At the PBE level, Rb$_2$ClBr in P4/mmm, #123 shows an atomic volume of 34 Å^3/atom.
At the PBE level, a (110)-oriented B1 LiCl surface (9.1 Å film) shows a calculated minimum direct energy gap of 5.037 eV. In experiments on bulk LiCl (NaCl structure, Fm-3m), the band gap is 9.4 eV.
According to PBE+D3(BJ), Na$_2$LiGa$_3$S$_3$Se$_3$ in P31m, #157 has a calculated band gap of 0.9 eV.
According to PBEsol, GaAl$_2$As$_2$Sb in P3m1, #156 has an atomic volume of 25 Å^3/atom.
According to PET-OMAD-S (machine-learned potential), a (100)-oriented surface of Ta-Mo compound TaMo in Cmmm, #65 (11.3 Å film) has a surface energy per unit area of 3.4 J/m^2.
According to HSE06@PBE, a sheet of PbSeO3 in P21/m (2 layers) has an ionization potential of 6.7 eV.
At the LDA level, Cd$_3$Hg$_2$Se$_5$ (cadmium mercury selenide) in I$\bar{4}$m2, #119 shows a calculated band gap of 0.0 eV.
At the PBE level, a (100)-oriented tetragonal HfO$_2$ surface (7.2 Å film) shows an ionization potential of 5.9 eV.
According to PBE, In_Ga× in InGaAl₂O₆ in R3 (40-atom host supercell, chemical potentials taken from the elemental phases) has an E$_f$ of 1.0 eV.
At the r²SCAN level, a (100)-oriented surface of LaIrGe$_3$ (lanthanum iridium germanide) in I4mm, #107 (6.7 Å film) (remark: doubtful) shows a density of states within about 0.2 eV of the Fermi energy of 0.312 states/eV per atom.
According to PBE+D3(BJ), a neutral Bi antisite on the Na site in NaBiH$_6$ (sodium bismuth hydride) in R$\bar{3}$, #148 (under -1.5% of biaxial strain in the (0001) plane, 32-atom cell) has a density of states within about 0.4 eV of the Fermi energy of 0.113 states/eV per atom.
According to PBEsol, WSnS$_2$Te$_2$ in Imm2, #44 has a calculated band gap of 0.0 eV.
At the LAK level, a neutral Ti vacancy in HfZr$_3$Ti$_2$N$_6$ (hafnium zirconium titanium nitride) in P$\bar{3}$m1, #164 (48-atom cell, from the pure elements) (remark: doubtful: it includes the strain energy of another functional's geometry) shows an E$_f$ of 2.5 eV.
At the PBEsol level, Ti$_3$Cr$_2$MoN$_6$ (titanium chromium molybdenum nitride) in P$\bar{6}$, #174 shows an atomic volume of 10 Å^3/atom.
At the HSE06@PBE level, a (100)-oriented surface of stishovite (SiO$_2$) (8.5 Å film) shows a CBM depth below vacuum of 3.5 eV. Experimentally, SiO2 (phase not stated) has an electron affinity of 0.9 eV.
According to PBE0@PBE, a (11$\bar{2}$0)-oriented Mg$_2$PCl surface in P$\bar{6}$m2, #187 (4.5 Å film) has a calculated band gap of 3.5 eV.
At the PBEsol level, Cd$_2$HgSeTe$_2$ in P3m1, #156 shows a bulk modulus B of 44 GPa.
According to PBE, ScTaN$_2$O in Cmmm, #65 has an atomic volume of 17 Å^3/atom.
According to MACE-MPA-0 (machine-learned potential), Pb$_2$ZrTiO$_6$ (lead zirconium titanium oxide) in Amm2, #38 has an atomic volume of 15 Å^3/atom.
At the SevenNet-l3i5 (machine-learned potential) level, a (100)-oriented surface of HfTiO$_4$ (hafnium titanium oxide) in Pmn2$_1$, #31 (7.8 Å film) shows a surface energy per unit area of 0.5 J/m^2.
According to PBE+D3(BJ), a two-dimensional structure of WS$_2$ (tungsten sulfide) in P6$_3$/mmc, #194 (3 layers) has an energy of cleavage of 0.6 J/m^2.
At the PBE level, SrPbCl$_4$ (strontium lead chloride) in R$\bar{3}$m, #166 shows an atomic volume of 29 Å^3/atom.
According to LDA, MnV2O6 in C2/m has a largest local magnetic moment (spin contribution) of 4.360 μB.
According to LDA, a (110)-oriented half-Heusler ZrNiSn surface in F$\bar{4}$3m, #216 (10.7 Å film) has a work function of 4.3 eV.
At the SevenNet-l3i5+D3(BJ) (machine-learned potential) level, AgBiTeCl$_2$ in Cmcm, #63 shows a formation energy from the elements of -0.6 eV per atom.
At the PBE+D3(BJ) level, a sheet of 4H-CdI2 in P63mc (1 layer) shows an energy of cleavage of 0.2 J/m^2.
At the PBE0@PBE level, a (001)-oriented surface of KCl (potassium chloride) (15.6 Å film) shows a calculated minimum direct energy gap of 7.050 eV. As measured, bulk KCl (rock salt, Fm-3m) has a band gap of 8.7 eV (mostly low-temperature values).
At the HSE06@PBE level, a (001)-cut slab of MgS (magnesium sulfide) (about 10 Å thick) shows a CBM depth below vacuum of 2.2 eV.
At the PBE+D3(BJ) level, Mo$_2$Se$_3$Te in Pmc2$_1$, #26 shows a calculated band gap of 0.7 eV. As measured, Mo2Se3Te (alloy, P63/mmc) has an optical gap of 1.42 eV (1 layer, photoluminescence peak).
At the HSEsol level, RbAuIBr$_2$ in P$\bar{1}$, #2 shows a calculated band gap of 0.5 eV.
At the PBEsol level, the Fe-Ni-In compound FeNi$_6$In in P4/mmm, #123 shows a formation energy from the elements of -0.1 eV per atom.
According to PBEsol, HfTiSi$_2$ (hafnium titanium silicide) in Pmn2$_1$, #31 has a formation energy from the elements of -0.9 eV per atom.